Simulation summary

Cu2WO4 [P-1] | r²SCAN | V/N: 12.5 A^3/atom; vs expt.: Cu2WO4 (P1): volume 12.58 Å³/atom (diffraction)
Si$_{4}$Tb$_{2}$Ti$_{3}$ [P4$_{1}$2$_{1}$2] | r²SCAN | V/N: 18.0 A^3/atom; vs expt.: volume 17.55 Å³/atom (diffraction)